DFT results

Sc3Al (P6_3/mmc, hexagonal)
functional: r2SCAN
a-axis lattice constant: 6.313 angstrom
unit cell dimension c: 5.042 angstrom
D_calc: 3.089 g/cc
mean nearest-neighbour (NN) spacing: 3.062 angstrom
minimum atomic pair distance r_min: 3.057 angstrom

ordered Si0.5Ge0.5O2 (Cmmm, orthorhombic), (010)-oriented surface, 12.4 Å film
functional: LAK
electron affinity: 5.37 eV

zinc-blende InP (F-43m), (110) surface, 12.5 Å film
functional: HSE06@PBE
VBM depth below vacuum: 5.58 eV
experiment: ionisation energy = 5.85 eV ((110) face, photoemission)

orthorhombic magnesium silicon nitride (Pna2_1, orthorhombic), (100)-oriented surface, 10.6 Å film
functional: PET-OMat-S (machine-learned potential)
E_surf: 1.86 J m⁻²

Pt3Pd2 (R-3m, rhombohedral), (10-11)-oriented surface, 7.1 Å film
functional: PBE
work function Φ: 5.32 eV

CdS, (11-20) film, about 8 Å thick, with Te for the outermost S
functional: HSE06@PBE
calculated band gap: 2.56 eV

La3InC (Pm-3m, cubic), neutral missing carbon atom (v(C)), 40-atom cell, from the pure elements
functional: PBEsol
ΔEf: -0.06 eV

In2GaSbAs2 (P3m1), (11-20) surface, 6.5 Å film
functional: PBEsol
E_surf: 0.49 J m⁻²